First-principles data

r2SCAN+rVV10 predicts that K2TeI2Br4 (#87) has a calculated band gap of 1.93 eV.
r²SCAN gives Ba3In2O6 (I4/mmm) a calculated band gap of 1.36 eV. In experiments on it, the band gap is 2.8 eV (tetragonal, powder).
HSE06 gives GeBrCl (#25) a calculated band gap of 0.78 eV.
r2SCAN+rVV10 gives BaI3Br (#8) a calculated band gap of 1.98 eV.
HSE06 gives Sr2MgWO6 (#87) a calculated band gap of 4.56 eV. As measured, Sr2MgWO6 (I4/m) has a band gap of 3.6 eV (powder, diffuse reflectance).
HSE06 gives LaAgSeCl2 (#63) a calculated band gap of 3.41 eV.
r²SCAN gives LiF (Cmc21) a calculated band gap of 8.42 eV. As measured, LiF (Fm-3m) has a band gap of 14.2 eV.
HSE06 gives Hg2NbCl7 (#8) a calculated band gap of 2.01 eV.
GW (G₀W₀@r2SCAN) predicts that Ca3P2 (#62) (start: r²SCAN) has a calculated band gap of 2.09 eV.
HSE06 predicts that K2HgSnSe4 (#121) has a calculated band gap of 2.44 eV. In the lab, K2HgSnSe4 (tetragonal) shows a band gap of 2.01 eV.
r²SCAN gives ZnBeB2O5 (#14) a calculated band gap of 3.70 eV.
r²SCAN gives LiZrRuH6 (#216) a calculated band gap of 0.00 eV.
HSE06 predicts that SnNb2O6 (R3m) has a calculated band gap of 2.80 eV. Experimentally, SnNb2O6 (C2/c) has an optical gap of 2.33 eV (roughly, with about 2.45 eV in most powders from a flux, at an unstated temperature, by diffuse reflectance).
r2SCAN+rVV10 gives La3Ac2 (#166) a calculated band gap of 0.00 eV.
DD-r2SCANH with spin-orbit coupling predicts that CaI2 (#12) has a calculated band gap of 5.39 eV. In the lab, CaI2 (P-3m1) shows a band gap of 6.0 eV.
DD-r2SCANH with spin-orbit coupling predicts that Cd2B2O5 (#2) has a calculated band gap of 5.98 eV.
HSE06 predicts that NbRuAs (#46) has a calculated band gap of 0.00 eV.
r2SCAN+rVV10 predicts that K2GaSb2 (Pnma) has a calculated band gap of 1.24 eV.
HSE06 predicts that Li2B2O5 (#18) has a calculated band gap of 5.22 eV.
optB86b-vdW predicts that Ti2PNCl2 (P-3m1) has a calculated band gap of 0.00 eV.
r²SCAN predicts that Na2CoH5 (#123) has a calculated band gap of 1.02 eV.
r2SCAN+rVV10 gives BaPb2S3 (#12) a calculated band gap of 1.62 eV.
HSE06 predicts that La2InGaO6 (#14) has a calculated band gap of 4.89 eV.
HSE06 predicts that InSb2S4Cl (C2/m) has a calculated band gap of 2.20 eV. In the lab, it shows a band gap of 1.8 eV (UV-vis diffuse reflectance).
r²SCAN predicts that KNiGa8 (Fm-3m) has a calculated band gap of 0.00 eV.
G0W0 with spin-orbit coupling gives Te2SeO7 (#31) a calculated band gap of 5.18 eV.
G0W0 with spin-orbit coupling predicts that RbCl3 (I4/mcm) has a calculated band gap of 5.09 eV.
HSE06 predicts that scheelite-type ZrSiO4 has a calculated band gap of 5.98 eV. In the lab, ZrSiO4 (body-centred tetragonal, I41/amd) shows a band gap of 6.5 eV (approximate).
r²SCAN gives LaGeTaO6 (#149) a calculated band gap of 4.00 eV.
HSE06 predicts that Si4O7S (R3m) has a calculated band gap of 6.14 eV.
HSE06 predicts that NbS2Cl2 (#12) has a calculated band gap of 2.33 eV. In experiments on NbS2Cl2 (C2/m), the band gap is 1.89 eV (single crystal, 298 K, indirect, optical absorption).
HSE06 gives chalcopyrite AgFeSe2 a calculated band gap of 1.71 eV. In experiments on it, the band gap is 0.23 eV (chalcopyrite).